Simulation summary

In₃Se₂S, 2D form by DFT (PBEsol) -> theoretical energy band gap 1.70 eV
B6As [R-3m] by hybrid DFT (HSE06) -> theoretical energy band gap 3.38 eV [experiment: band gap = 3.47 eV]
MnFeAuAl [F4̄3m] by revPBE -> theoretical energy band gap 0.00 eV
antimony tribromide [C2/m], uniaxial [100] strain of -2.4% by GW (G0W0 from PBEsol) -> theoretical energy band gap 3.19 eV
Rb₂MgC₂O₆ [R3̄m] by hybrid DFT (HSE06) -> theoretical energy band gap 6.23 eV
In2Al8P5Sb5 [Cm], +3% uniaxial strain along [010] by HSE06@PBE -> theoretical energy band gap 1.23 eV
wurtzite aluminum antimonide, biaxial ε∥ = -2%, (101̄0) plane by HSE06@PBE -> theoretical energy band gap 1.30 eV [experiment: unstrained AlSb (F-43m): band gap = 1.6 eV (300 K)]
BiCu₃S₃ [R3̄], biaxial ε∥ = +0.8%, (0001) plane by WC -> theoretical energy band gap 0.53 eV [experiment: unstrained BiCu3S3 (P212121): optical gap = 1.4 eV (direct forbidden Tauc fit, optical absorption)]
diamond cubic silicon [Fd3̄m] by DFT-LDA -> theoretical energy band gap 0.52 eV [experiment: band gap = 1.11 eV (diamond, 298 K)]
molybdenum phosphide [P6̄m2], pressure: 1.5 GPa by DFT (PBEsol) -> theoretical energy band gap 0.00 eV [experiment: MoP (P-6m2) at ambient pressure: band gap = 0 eV (a metal, no gap)]
bismuth tantalate [I4̄m2], pressure: 5 GPa by vdW-DF-C09 -> theoretical energy band gap 1.61 eV [experiment: BiTaO4 (phase not stated) at ambient pressure: band gap = 2.6 eV]
Ta2NbCrN4 [P3m1] by DFT (PBE) (remark: doubtful) -> theoretical energy band gap 0.00 eV
NaICl₂ [R3̄m] by HSEsol -> theoretical energy band gap 3.16 eV
NaBiZr₂O₆ [R3], biaxial ε∥ = +2%, (101̄0) plane by HSE06@PBE -> theoretical energy band gap 4.72 eV
hexagonal sodium antimonide, uniaxial [11̄00] strain of +3% by HSE06@PBE -> theoretical energy band gap 0.96 eV [experiment: Na3Sb (hexagonal, P63/mmc): band gap = 1.1 eV (n-type photocathode)]
TiPtSe2Te2 [P-3m1], at 4 GPa by hybrid DFT (HSE06) -> theoretical energy band gap 0.00 eV
MgHf2O5 [Cmcm], at 7.5 GPa by HSE06@PBE -> theoretical energy band gap 6.69 eV
Mg₂PCl [R3m] by HSE06@PBE -> theoretical energy band gap 1.03 eV
anatase-type zirconium dioxide, uniaxial [001] strain of -1.5% by WC -> theoretical energy band gap 3.83 eV [experiment: unstrained ZrO2 (P21/c): band gap = 5.5 eV]
GeSi₂ [P3m1] by revPBE -> theoretical energy band gap 0.58 eV
Ca₂MoWO₈ [I4̄] by HSE06@PBE -> theoretical energy band gap 5.44 eV
cubic perovskite calcium titanium oxide by DFT (PBEsol) -> theoretical energy band gap 1.89 eV [experiment: CaTiO3 (Pnma): band gap = 3.4 eV (n-type)]
Ga₂PAs [P3m1] by GW (G0W0 from PBE) -> theoretical energy band gap 1.32 eV [experiment: Ga2PAs (alloy, F-43m): band gap = 2.0 eV (300 K)]
Ti₂NbCN₂ [P3̄m1], biaxial ε∥ = -4.5%, (0001) plane by optB88-vdW -> theoretical energy band gap 0.00 eV